Compound & Space group & Theory & Remark & Result & expt. \\
\hline
PbGeS$_{2}$ & Pmn2$_{1}$ & HSE06 & - & theoretical minimum direct energy gap 1.42 eV; bandgap calculated with spin–orbit coupling (SOC) 1.13 eV & - \\
Na2Pb3Br8 & C2/m & HSE06 & - & theoretical minimum direct energy gap 3.81 eV & - \\
MgMo2O7 & P21/c & HSE06 & - & theoretical minimum direct energy gap 5.11 eV & - \\
CuCrP$_{2}$Se$_{6}$ & C2/c & HSE06 & - & theoretical minimum direct energy gap 1.64 eV & - \\
In$_{2}$SeS & P3m1 & HSE06 & - & theoretical minimum direct energy gap 2.02 eV; bandgap calculated with spin–orbit coupling (SOC) 1.03 eV & - \\
SmBi$_{3}$O$_{4}$Cl$_{4}$ & Pmm2 & HSE06 & 4f levels left out & theoretical minimum direct energy gap 3.73 eV; bandgap calculated with spin–orbit coupling (SOC) 3.38 eV & - \\
Ba3Lu4O9 & R3 & HSE06 & - & theoretical minimum direct energy gap 5.00 eV & band gap 5.64 eV (powder, diffuse reflectance) \\
thortveitite-type In$_{2}$Ge$_{2}$O$_{7}$ & C2/m & PBE0 & - & theoretical minimum direct energy gap 4.62 eV; bandgap calculated with spin–orbit coupling (SOC) 4.62 eV; volumetric mass density 5.68 g cm⁻³; energy relative to the most stable decomposition products -27 meV atom⁻¹ & band gap 4.43 eV \\